Computed values

We ran HSE06 on ReTeSe in F-43m, #216 and found that its calculated band gap is 0.6 eV.

When Ga4SbAs3 in P222_1, #17 is calculated with HSE06, the calculated band gap is 1.0 eV. Experimentally, GaAs0.75Sb0.25 (alloy, F-43m) has a band gap of 1.08 eV (film, 300 K, photoemission).

When Hg4BiS2Cl5 in P2_1, #4 is calculated with HSE06+D3, the calculated band gap is 3.3 eV. Experimentally, it has a band gap of 2.52 eV (powder, diffuse reflectance).

When IrCsGe in I4/mmm, #139 is calculated with r2SCAN, the calculated band gap is 0.0 eV.

We ran HSE06 on Cu4Na2S3 in C2/m, #12 and found that its calculated band gap is 0.8 eV.

We ran evGW0 on o-phosphorus pentoxide and found that its calculated band gap is 10.2 eV. Experiment gives P2O5 (amorphous) an optical gap of 8.6 eV (UV absorption edge).

When lead fluorosilicate in R-3m, #166 is calculated with HSE06+D3, the calculated band gap is 7.7 eV.

We ran HSE06 on Tl2NaPO4 in P2_1/m, #11 and found that its calculated band gap is 4.1 eV.

We ran HSE06+D3 on Cs2Ba2Mg3C6O18 in R-3, #148 and found that its calculated band gap is 5.5 eV.

We ran DD-RSH-CAM with spin-orbit coupling on CdI2-type magnesium iodide in P-3m1, #164 and found that its calculated band gap is 5.1 eV.

We ran r2SCAN on WTa2ZrC4 in Cmmm, #65 and found that its calculated band gap is 0.0 eV.

When SrMnO7N in R3m, #160 is calculated with HSE06, the calculated band gap is 3.2 eV.